| Formula | Space group | Functional | Energy of formation [eV per atom] | experimental value |
|---|---|---|---|---|
| gadolinium orthoferrite perovskite | - | r²SCAN+U | -2.81 | formation enthalpy = -1370 kJ/mol (compiled experimental thermochemistry) |
| MoAl12 | Im-3 | PBEsol | -0.11 | - |
| Pt4SeS3 | I-42m | r2SCAN | -0.49 | - |
| β-erbium disilicate | - | HSE06 | -3.40 | - |
| ZnCoFe4O8 | F-43m | r²SCAN+U | -1.65 | - |
| AsTe3 | R-3m | r²SCAN+rVV10 | 0.10 | - |
| RbSr2BiO5 | P2_1/c | r²SCAN+rVV10 | -2.05 | - |
| YTOS (Y2Ti2O5S2) | I4/mmm | r2SCAN | -3.20 | - |